DFT results

Q: What does HSE06 give for tetragonal CsRb₃Te₂ (No. 115)?
A: The calculated smallest direct gap is 2.616 eV and the hole mass (harmonic mean over directions) is 2.095 m_e.

Q: What does rSCAN give for KNaC2 (Pmmn)?
A: The calculated band gap is 4.40 eV.

Task: estimate the r2SCAN result for hexagonal AsBeNa (No. 194).
Answer: volume 18.6 Å³/atom
Measurements on it find a volume of 18.85 Å³/atom (diffraction).

Task: estimate the rMS-RPBEl result for monoclinic Cl₂INa (No. 15).
Answer: mean electron effective mass 1.01 m_e

Q: What does PET-OMat-S (machine-learned potential) give for rhombohedral Hg₄Se₅Zn (No. 160)?
A: The bulk modulus is 43 GPa.

Q: What does PBEsol give for monoclinic Ag₂GeIn₂O₆ (No. 12)?
A: The formation energy is -1.19 eV/atom.

Task: estimate the HSE06 result for monoclinic Cl₄CsK₂Tl (No. 10) (biaxially strained by +2.4% in the (001) plane).
Answer: calculated band gap 5.10 eV

Task: estimate the PBEsol result for tetragonal AlGa₂N₄Sc (No. 115).
Answer: elastic constant C13 144.2 GPa, elastic constant C33 243.0 GPa, elastic constant C44 75.21 GPa, Poisson's ratio (Hill average) 0.326, longitudinal speed of sound in a polycrystal 7.604 km/s and transverse speed of sound in a polycrystal 3.867 km/s